{"formula": "CoPdSi2", "sg": "P21", "xc": "r2SCAN+rVV10", "calculated E_g [eV]": 0.00}
{"formula": "Lu₂ScAlO₆", "sg": "#87", "case": "P = 3 GPa", "xc": "DFT-r2SCAN", "calculated E_g [eV]": 4.13}
{"formula": "HfTiSi₂O₈", "sg": "#119", "case": "(001) plane strained biaxially by -2.4%", "xc": "HSEsol", "calculated E_g [eV]": 4.22}
{"formula": "In₃TeSeS", "case": "sheet", "xc": "DFT-PBEsol", "calculated E_g [eV]": 1.39}
{"formula": "InGaPAs", "sg": "Cm", "xc": "PBE0", "calculated E_g [eV]": 1.67}
{"formula": "SrBiO2I", "sg": "Cmcm", "case": "-1% biaxial strain in the (010) plane", "xc": "PBE0@PBE", "calculated E_g [eV]": 4.58}
{"formula": "VO₂", "sg": "#26", "xc": "DFT-r2SCAN", "remark": "not the ground state; doubtful: the cell's symmetry or starting geometry may have kept it from a lower structure", "calculated E_g [eV]": 0.52, "measured": "VO2 (phase not stated): band gap 0.6 eV (insulating phase)"}
{"formula": "GaBCO", "case": "sheet", "xc": "DFT-PBEsol", "calculated E_g [eV]": 1.34}
{"formula": "AlBAs2", "sg": "Cmm2", "xc": "vdW-DF", "remark": "doubtful: it relaxed to a cell whose proportions differ from the given one's by over 8%", "calculated E_g [eV]": 0.56}
{"formula": "BN", "sg": "#187", "case": "P = 1 GPa", "xc": "GW (G0W0@PBE)", "calculated E_g [eV]": 5.92, "measured": "BN (P-6m2) at ambient pressure: optical gap 6.04 eV (deep-UV cryogenic micro-photoluminescence of the exciton)"}
{"formula": "NaInO₂", "sg": "#166", "xc": "GLLB-SC", "calculated E_g [eV]": 4.26, "measured": "band gap 3.9 eV (powder)"}
{"formula": "GeSiN2O", "sg": "Cm", "case": "-3% uniaxial strain along [100], other dimensions held", "xc": "HSE06@PBE", "calculated E_g [eV]": 5.07}
{"formula": "NaAl2As2", "sg": "R-3m", "case": "on the lattice of NaSn2As2", "xc": "rev-vdW-DF2", "calculated E_g [eV]": 0.00}
{"formula": "W4FeNiB4", "sg": "C2/m", "xc": "DFT-PBEsol", "calculated E_g [eV]": 0.00}
{"formula": "CsAuBr₂Cl", "sg": "#8", "case": "(100) plane strained biaxially by -2%", "xc": "HSE06@PBE", "remark": "doubtful: the step to a band edge, which was taken from another method's bands, may not hold here", "calculated E_g [eV]": 0.33}
{"formula": "Al₂ScN₃", "sg": "#156", "xc": "DFT-HSE06", "calculated E_g [eV]": 4.27}